DFT results

According to SevenNet-l3i5 (machine-learned potential), VRuLa2O6 (P4/mmm, tetragonal) (at 2.5 GPa) has a volume of 12.4 Å³/atom.
According to GGA-PBEsol, Hg5S4Te (I-4m2) has a volume of 27.2 Å³/atom.
Measurements on Ir (Fm-3m) find a volume of 14.15 Å³/atom (diffraction). At the SevenNet-l3i5 (machine-learned potential) level, fcc Ir (Fm-3m) shows a volume of 14.6 Å³/atom.
At the GGA-PBE level, InGaBN3 (P3m1, trigonal) shows a volume of 11.2 Å³/atom.
At the MACE-MPA-0 (machine-learned potential) level, SnTa3S6 (P63/mcm, hexagonal) (-2.4% biaxial strain in the (11-20) plane) shows a volume of 20.9 Å³/atom.
According to MACE-MPA-0 (machine-learned potential), Sn2Ge5Si5 (Pm, monoclinic) has a volume of 23.9 Å³/atom.
At the GGA-PBE level, Al3Zr3C5 (P63/mmc, hexagonal) (-1.5% uniaxial strain along [1-100]) shows a volume of 12.2 Å³/atom.
According to optB88-vdW, IrZrSi (Pnma, orthorhombic) has a volume of 16.4 Å³/atom.
In the lab, unstrained Al4C3 (R-3m) shows a volume of 11.42 Å³/atom (diffraction). According to GGA-PBE, rhombohedral aluminum carbide (+3% biaxial strain in the (11-20) plane) has a volume of 12.1 Å³/atom.
Measurements on P4S5 (P21/m) at ambient pressure find a volume of 23.20 Å³/atom (diffraction). According to PET-OMat-S+D3(BJ) (machine-learned potential), β-tetraphosphorus pentasulfide (at 3 GPa) has a volume of 19.3 Å³/atom.
At the GGA-PBEsol level, TiNiGe (Pnma) shows a volume of 13.5 Å³/atom.
According to GGA-PBEsol, Bi2GaTl (P4/mmm, tetragonal) has a volume of 27.8 Å³/atom.
Experiment gives unstrained TiSi2 (Fddd) a volume of 14.14 Å³/atom (diffraction). According to GGA-PBE, C49 titanium disilicide (Cmcm, orthorhombic) (+1% biaxial strain in the (010) plane) has a volume of 14.5 Å³/atom.
According to GGA-PBEsol, ordered PbSe0.6Te0.4 (C2/m, monoclinic) (-2.4% biaxial strain in the (0001) plane) has a volume of 29.7 Å³/atom.
At the AM05 level, MgPbS2 (R-3m, rhombohedral) shows a volume of 21.6 Å³/atom.
At the rev-vdW-DF2 level, SnWS4 (P-6m2, hexagonal) shows a volume of 20.1 Å³/atom.